Calculated properties

compound  symmetry  system  method  remark  result  experiment
monoclinic In3Al2P5  Cm  neutral Al monovacancy (V_Al) (site 1 of 2), vs. pure elements, 30 atoms/cell  PET-OMat-S (machine-learned potential)  -  formation energy E_f 3.6 eV  -
CsRbH2Br4  I422  -  vdW-DF-cx  doubtful  orientationally averaged effective hole mass (harmonic average) 1.099 mₑ  -
Ca3Mg2In2  Immm  -  BLYP  -  bulk elastic modulus 29 GPa  -
orthorhombic MnFe14Ga  Cmmm  neutral Fe monovacancy (V_Fe) (site 6 of 6), 32-atom host supercell  r²SCAN  -  greatest distance moved by any host atom 0.262 Å  -
cubic MgNi4Zn  F-43m  neutral B interstitial (B_i), 24-atom host supercell  r²SCAN+rVV10  -  electronic density of states near the Fermi level (within about 0.4 eV) 0.838 states/eV per atom  -
orthorhombic WSeTe  Pmmn  -  rVV10  -  theoretical largest spacing between adjacent energy levels near the Fermi level 0.789 eV; theoretical electronic gap between occupied and empty levels 0.789 eV  -
triclinic GaAlAsSb  P1  -  evGW@r²SCAN  -  theoretical largest spacing between adjacent energy levels near the Fermi level 1.043 eV; theoretical electronic gap between occupied and empty levels 1.043 eV  -
MgTi2Pd4Zn  R-3m  neutral Pd vacancy (8-fold site), 32-atom cell  GGA-PBEsol  -  electronic density of states near the Fermi level (within about 0.4 eV) 0.844 states/eV per atom  -
Mg2ScSn3  -  (100)-oriented film, ~9 Å thick ({110} of the parent tetragonal lattice), outermost Mg replaced by In  HSE06  -  theoretical energy band gap 0.0 eV  -
monoclinic Co2Pt2Cu3  C2/m  (100) slab, film thickness 10.2 Å  HISS  -  electronic density of states near the Fermi level (within about 0.2 eV) 0.297 states/eV per atom; near-E_F spin polarization -18.89 %; maximum local spin moment 2.528 Bohr magnetons  -
orthorhombic InGaAl3P5  Imm2  (100) slab, film thickness 3.9 Å  optPBE-vdW  doubtful: it includes the strain energy of another functional's geometry  surface formation energy 0.8 J m⁻²  -
cubic RuPtZnAl  F-43m  -  rev-vdW-DF2  -  electronic density of states near the Fermi level (within about 0.4 eV) 0.334 states/eV per atom  -
bowieite (Rh2S3)  -  S-site O (O_S) (site 1 of 2), on 1 of 24 sublattice sites  DSH+SOC  -  theoretical largest spacing between adjacent energy levels near the Fermi level 0.959 eV; theoretical electronic gap between occupied and empty levels 0.959 eV  undoped Rh2S3 (Pbcn): band gap = 0.8 eV (300 K, thermal activation)
orthorhombic CdZn3Se2Te2  Pmm2  -  r²SCAN  -  unit-cell parameter a 4.231 Å; b-axis lattice constant 4.256 Å; length of lattice vector c 12.02 Å  -
KGaCr2O8  C2/m  neutral O vacancy (site 1 of 3), 36-atom cell  r²SCAN  -  greatest distance moved by any host atom 0.376 Å  -
orthorhombic Lu5Ga3O  Fmmm  neutral Ga monovacancy (V_Ga) (14-fold site), 36-atom host supercell  rev-vdW-DF2  -  electronic density of states near the Fermi level (within about 0.4 eV) 0.668 states/eV per atom  -